Simulation summary

When the (110) surface of cubic Na3Bi (8.1 Å film) is calculated with r²SCAN, the work function φ is 3.63 eV.
When Zn substituting for Cu (site 2 of 3) in η2-AlCu [C2/m] (10% Zn) is calculated with PBEsol, the DOS near EF (about ±0.4 eV) is 0.223 states/eV per atom.
When orthorhombic MnCoB4 [Pmm2] is calculated with PBEsol, the DOS near EF (about ±0.4 eV) is 0.301 states/eV per atom.
We ran r²SCAN+D3(BJ) on a neutral Th interstitial in cubic ThRh3 [Pm-3m] (32-atom cell) and found that its DOS near EF (about ±0.4 eV) is 0.894 states/eV per atom.
When a Te atom occupying a Sb lattice site (site 3 of 5) in triclinic Ga3Al3AsSb5 [P1] (1 in 10) is calculated with r²SCAN (remark: doubtful: it includes the strain energy of another functional's geometry), the substitution energy is 0.18 eV.
When the (001) surface of ordoñezite (ZnSb2O6) (18.7 Å film) is calculated with PBEsol, the calculated bandgap is 0.69 eV. In the lab, bulk ZnSb2O6 (P42/mnm) shows a band gap of 3.35 eV (powder, UV-vis diffuse reflectance).
When a (10-10)-oriented film of ZrN (about 8 Å thick, with Hf for the outermost Zr) is calculated with PBEsol, the DOS near EF (about ±0.2 eV) is 0.376 states/eV per atom.
We ran PBE+D4 on a C atom occupying a N lattice site in AlN (1 in 18) (remark: doubtful) and found that its net magnetic moment of the simulation cell (spin only) is 1 μB.
We ran PBEsol on the (101) surface of tetragonal PtS (15.1 Å film) and found that its E_surf is 0.92 J/m2.
When orthorhombic RuIr [Pmmn] is calculated with PBE, the lattice parameter a is 2.740 Å, the b is 4.348 Å, the lattice parameter c is 4.747 Å, the D_calc is 17.22 g cm⁻³, the average distance from each atom to its closest neighbor is 2.686 Å and the shortest interatomic distance is 2.685 Å.
We ran PBEsol on the (11-20) surface of rhombohedral AsP [R3m] (12.7 Å film) and found that its average distance from each atom to its closest neighbor is 2.332 Å, its separation of the film's two opposite outermost atomic planes is 10.76 Å and its shortest interatomic distance is 2.267 Å.
When a neutral Al antisite on the As site in tetragonal ordered AlAs0.5P0.5 [P-4m2] (32-atom cell, from the pure elements) is calculated with r²SCAN (remark: doubtful: it includes the strain energy of another functional's geometry), the formation energy E_f is 4.16 eV.
We ran PBE on a (001)-oriented film of NbB (about 8 Å thick, with Mo for the outermost Nb) and found that its work function φ is 4.05 eV.
We ran r²SCAN on NaLiIn2Te4 [I422] (remark: doubtful: it includes the strain energy of another functional's geometry) and found that its ΔEf is -0.68 eV atom⁻¹.
When GeSnSiN4 [Cm] is calculated with PET-OMat-S (machine-learned potential), the ΔEf is -0.18 eV atom⁻¹.
When the (001) surface of monoclinic Ni3Sn2Sb2 [C2/m] (5.0 Å film) is calculated with PBEsol, the calculated bandgap is 0.00 eV.